* Hf<sub>2</sub>ZrS<sub>3</sub>Se<sub>3</sub> (Cm, no. 8), freestanding sheet, 2-layer: HSE06@PBE IP 6.21 eV
* Cd5SSe2Te2 (R3m), (11-20) surface, 8.9 Å film: DFT-PBEsol IP 5.59 eV
* chromium(III) iodide (CrI<sub>3</sub>), freestanding sheet: WC IP 5.66 eV
* (100)-oriented tetragonal hafnium dioxide surface, 5.3 Å thick layer: DFT-PBEsol IP 4.61 eV
* hafnium diselenide (HfSe<sub>2</sub>) (P2<sub>1</sub>/c, no. 14), (001) surface plane, 6.6 Å thick layer: DFT-r2SCAN IP 6.43 eV
* (100)-oriented Li<sub>2</sub>VAlO<sub>4</sub> surface (Pmmn, no. 59), 10.1 Å thick layer: DFT-PBEsol IP 2.49 eV
* ordered GeS<sub>0.5</sub>Se<sub>0.5</sub> (P2<sub>1</sub>/m, no. 11), freestanding sheet, 2-layer: rev-vdW-DF2 IP 4.89 eV [lab value: GeS0.5Se0.5 (alloy, Pnma): ionisation energy = 5.6 eV (XPS)]
* (11-20)-oriented ordered In<sub>0.5</sub>Al<sub>0.5</sub>P<sub>0.5</sub>As<sub>0.5</sub> surface (R3m, no. 160), 4.1 Å thick layer: DFT-PBE IP 5.57 eV